Simulation summary

crystal; space group; method; remark; E_f [eV atom⁻¹]; measured
Pt6BiSb; I4mm; r2SCAN; doubtful: it includes the strain energy of another functional's geometry; -0.11; -
tetragonal Co2FeAl; P4/mmm; PBE; -; -0.32; Co2FeAl (alloy, Pm-3m): formation enthalpy -90 kJ/mol (298 K, high-temperature direct synthesis calorimetry)
Ru2O3; C2/c; MACE-MPA-0 (machine-learned potential); -; -0.89; -
tetragonal Li3GaN2; I41/amd; PBEsol; -; -0.40; -